DFT results

Task: estimate the PET-OMat-S (machine-learned potential) result for Si<sub>6</sub>C (space group R3m, no. 160) (-1.5% uniaxial strain parallel to [11-20]).
Answer: volume per atom 17 Å^3/atom

Task: estimate the PBEsol result for ordered In<sub>0.5</sub>Al<sub>0.5</sub>P (space group R3m, no. 160) (keeping the GaAlP<sub>2</sub> lattice).
Answer: average nearest-neighbour interatomic distance 2.319 angstrom and avg. NN distance at the In site (4 neighbors) 2.422 angstrom

Q: What does HSE06 give for luzonite-type In<sub>0.75</sub>Ga<sub>0.25</sub>As (space group P-43m, no. 215) (-1.5% equibiaxial strain in (001))?
A: The calculated bandgap energy is 0.6 eV.
When unstrained In0.75Ga0.25As (alloy, F-43m) is measured, the band gap is 0.57 eV (13 K, photoluminescence).

Task: estimate the PBEsol result for Zr3SiO8 (space group P2/m).
Answer: avg. NN distance at the Zr site (6 neighbors) 2.086 angstrom

Task: estimate the PBE result for SnGe<sub>2</sub>O<sub>6</sub> (space group C222, no. 21) (at p = 5 GPa).
Answer: volume per atom 17 Å^3/atom

Q: What does RPBE give for the lanthanum gold silicide LaAu<sub>2</sub>Si<sub>2</sub> (space group I4/mmm, no. 139) (remark: doubtful: it includes the strain energy of another functional's geometry)?
A: The formation energy from the elements is -0.6 eV/atom.

Task: estimate the PBE result for ordered Al<sub>0.5</sub>Ga<sub>0.5</sub>P (space group P-4m2, no. 115).
Answer: volume per atom 21 Å^3/atom

Task: estimate the PBEsol result for Sc5Al2P7 (space group C2/m).
Answer: formation energy from the elements -1.1 eV/atom

Q: What does WC give for ordered Zn<sub>0.5</sub>Hg<sub>0.5</sub>Te (space group P-4m2, no. 115) (+1.5% equibiaxial strain in (001))?
A: The elastic strain energy is 1.888 meV/atom and the direction-averaged in-plane stress σ<sub>ip</sub> (positive for tension) is 0.720 GPa.

Task: estimate the PBEsol result for the copper cobalt sulfide CuCo<sub>5</sub>S<sub>8</sub> (space group F-43m, no. 216) (biaxially strained by +1% in the (111) plane, cell otherwise fixed).
Answer: average nearest-neighbour interatomic distance 2.183 angstrom, shortest Cu–X distance (X in the first shell) 2.216 angstrom and d<sub>max</sub> from Cu to its first coordination shell 2.218 angstrom

Task: estimate the PET-OMAD-S (machine-learned potential) result for the cesium sulfide CsS<sub>2</sub> (space group I4/mmm, no. 139) (remark: without LO-TO splitting).
Answer: highest Γ-point phonon frequency 594 cm-1

Q: What does PBE give for a sheet of NbS2?
A: The work function φ is 6.1 eV.

Task: estimate the PBEsol result for the yttrium scandium gallium nitride Y<sub>2</sub>Sc<sub>2</sub>GaN<sub>5</sub> (space group Cm, no. 8) (keeping the Y<sub>2</sub>Sc<sub>2</sub>InN<sub>5</sub> lattice).
Answer: calculated bandgap energy 0.8 eV

Task: estimate the SevenNet-0 (machine-learned potential) result for ordered Cd<sub>0.6</sub>Zn<sub>0.4</sub>Se (space group R3m, no. 160) (+0.5% equibiaxial strain in (11-20)).
Answer: volume per atom 27 Å^3/atom

Task: estimate the GFN1-xTB (tight binding) result for ordered Hf<sub>0.25</sub>Ti<sub>0.75</sub>O<sub>2</sub> (space group P-4m2, no. 115).
Answer: volume per atom 11 Å^3/atom

Q: What does HSE06 give for Sc<sub>2</sub>Ge<sub>2</sub>Te<sub>5</sub> (space group P-3m1, no. 164) (-1% equibiaxial strain in (11-20))?
A: The calculated minimum vertical band gap is 1.019 eV.

Q: What does PBEsol give for Si<sub>2</sub>As<sub>3</sub>PO<sub>14</sub> (space group P1, no. 1)?
A: The m<sub>e</sub>* is 0.50 mₑ.

Task: estimate the LDA result for MgGeO<sub>2</sub> (space group P4mm, no. 99) (remark: doubtful).
Answer: hole effective mass (harmonic mean over directions) 1.386 mₑ

Task: estimate the LAK result for ordered In<sub>0.5</sub>Al<sub>0.5</sub>N (space group Cm, no. 8) (+1.2% uniaxial strain parallel to [010]).
Answer: calculated bandgap energy 1.9 eV
Experimentally, In0.5Al0.5N (alloy, wurtzite, P63mc) has an optical gap of 2.56 eV (film, sputtered on sapphire, degenerate n-type 10^20-10^21 cm-3, Burstein-Moss shifted).

Task: estimate the revPBE result for RuAl<sub>2</sub> intermetallic (space group P4/mmm, no. 123).
Answer: volume per atom 17 Å^3/atom

Task: estimate the r2SCAN result for the cesium lithium cobalt fluoride CsLiCoF<sub>4</sub> (space group P4/mmm, no. 123).
Answer: net spin moment 0.0 μ_B/atom

Q: What does HSE06@PBE give for the strontium zinc sulfide Sr<sub>2</sub>ZnS<sub>3</sub> (space group Pnma, no. 62)?
A: The calculated bandgap energy is 3.5 eV.

Task: estimate the optB88-vdW result for the hafnium aluminum carbide Hf<sub>3</sub>Al<sub>3</sub>C<sub>5</sub> (space group P6<sub>3</sub>/mmc, no. 194) (biaxially strained by +2% in the (0001) plane, cell otherwise fixed).
Answer: density of states within about 0.4 eV of the Fermi energy 0.088 states/eV per atom

Task: estimate the HSE06@PBE result for C<sub>3</sub>Si (space group P-4m2, no. 115).
Answer: calculated minimum vertical band gap 2.823 eV